DFT results

Experiment gives unstrained ZnS (4-layer polytype, P63mc) a volume of 19.81 Å³/atom (diffraction). At the Stillinger-Weber (force field) level, 4H-zinc monosulfide (+2.4% (0001) biaxial strain) shows a volume of 20.2 Å³ per atom.

According to PBEsol, K2PbSnH6 [P4/mmm] has a volume of 16.7 Å³ per atom.

According to PET-OMAD-S (machine-learned potential), an atomically thin sheet of YSb3Te6 has a formation energy of -0.41 eV per atom.

At the PBE+U level, AgMnSi3O8 [Pc] shows a formation energy of -2.60 eV per atom.

In experiments on unstrained SiSe2 (Ibam), the volume is 28.28 Å³/atom (diffraction). At the LDA level, orthorhombic silicon(IV) selenide [Ibam, orthorhombic] (-0.5% (100) biaxial strain) shows a volume of 26.1 Å³ per atom.

According to PBEsol, In2GaP2Sb [P3m1] has a lattice constant a of 4.191 Å, a lattice constant c of 10.40 Å, a density of 5.072 g/cm³ and a mean distance to the nearest neighbour of 2.506 Å.

At the PBE+U level, BiFe2AsO6 [R3, rhombohedral] (ferromagnetic (10-11) sheets with alternating magnetization) (remark: doubtful: it includes the strain energy of another functional's geometry) shows an energy relative to the ferromagnetic start of -780.3 meV per Fe atom.

According to PET-OMat-S (machine-learned potential), defect chalcopyrite CdGa2Se4 [I-4] (+1.5% biaxial strain in the (110) plane, other dimensions held) has an energy relative to the unstrained cell of 2.957 meV/atom and a mean in-plane stress, positive in tension of 1.119 GPa.

According to PBE, an atomically thin sheet of SnCaO2 (both in-plane lattice constants changed by +1.6%) has a mean distance to the nearest neighbour of 2.159 Å, a height between the outermost atoms of 2.039 Å, a shortest distance from Sn to its first shell of neighbours of 2.118 Å and a longest distance from Sn to its first shell of neighbours of 2.364 Å.

According to PBEsol, TaP4 [P4/mmm] has a formation energy of -0.29 eV per atom.

According to WC, an atomically thin sheet of boron monophosphide has an ionization potential of 5.21 eV.

According to PBE, Ru3LaGeSi [P-6c2, hexagonal] (remark: doubtful: it includes the strain energy of another functional's geometry) has a formation energy of -0.50 eV per atom.

At the PBE level, ScBiRu2O6 [R3] shows a density of states within about 0.2 eV of the Fermi level of 0.551 states/eV per atom, a spin polarisation near the Fermi level of -56.12 % and a largest spin moment on one atom of 0.750 μB.

At the PBE level, ordered Mg0.5Zn0.5Te [P3m1, trigonal] shows a volume of 32.0 Å³ per atom.

According to PBEsol, ordered Hf0.75Zr0.25O2 [P1, triclinic] (+4.5% shear deformation between [010] and [001]) has an energy relative to the unstrained cell of 7.191 meV/atom and a shear stress of 4.448 GPa.

According to SevenNet-l3i5 (machine-learned potential), HfZr2CN2 [P3m1, trigonal] has a lowest optical phonon at the zone centre (negative if imaginary) of 69.70 cm⁻¹.

According to PBEsol, CuPt-type In0.5Ga0.5P has a hole mass (harmonic mean over directions) of 0.161 m_e.

According to PBE, Pu2C3-type lutetium sesquicarbide [I-43d, cubic] (remark: doubtful: it includes the strain energy of another functional's geometry) has a formation energy of -0.31 eV per atom.

According to r2SCAN, AgInSe2 [R3m] (remark: doubtful) has a mean Fermi velocity of 3.116 10⁵ m/s.

At the GW (G0W0 from PBE) level, TaNaSO2 [P4/mmm, tetragonal] (+2% (110) biaxial strain) shows a computed smallest direct gap of 2.365 eV.

At the PBEsol level, MoNbCSi [R3m, rhombohedral] (-3.6% (11-20) biaxial strain) shows a volume of 13.0 Å³ per atom.

According to LDA, ordered FeGa1.5Al1.5 [P2/m, monoclinic] (+1.5% (001) biaxial strain) (remark: doubtful) has a mean electron effective mass of 1.01 electron masses.

At the PBE level, Co3ScC [Pm-3m, cubic] shows a volume of 11.0 Å³ per atom.

According to EAM (force field), L10 CuAu (under biaxial strain of +1% in the (001) plane, other dimensions fixed) has a lowest optical phonon at the zone centre (negative if imaginary) of 141.1 cm⁻¹.